Simulation summary

A15 Zr₃Au
functional: PBEsol
DOS near E_F (about ±0.2 eV): 1.045 states/eV per atom

CsW₂Se₆ (Fd3̄m, No. 227)
functional: SevenNet-0 (machine-learned potential)
enthalpy of formation: -0.28 eV per atom

HfSiC₂ (P3m1, No. 156)
functional: r2SCAN
average electron effective mass: 0.64 m_e

rubidium tetrachloroferrate(III) (P4/mmm, No. 123)
functional: HSE06
calculated band gap E_g: 2.65 eV

TaPtSe₄ (P2/m, No. 10)
functional: PBEsol
remark: doubtful: it includes the strain energy of another functional's geometry
enthalpy of formation: -0.44 eV per atom

Al5BSb6 (P3m1)
functional: r2SCAN
cell volume per atom: 27.7 A^3/atom

Ru₂RhNi (Pmmm, No. 47)
functional: PBEsol
cell volume per atom: 12.7 A^3/atom

alpha-quartz germanium dioxide (P3₂21, No. 154)
functional: PBEsol
remark: without LO-TO splitting
highest Γ-point phonon frequency: 902 cm-1
experimental value: highest zone-centre phonon 960 cm⁻¹ (Raman)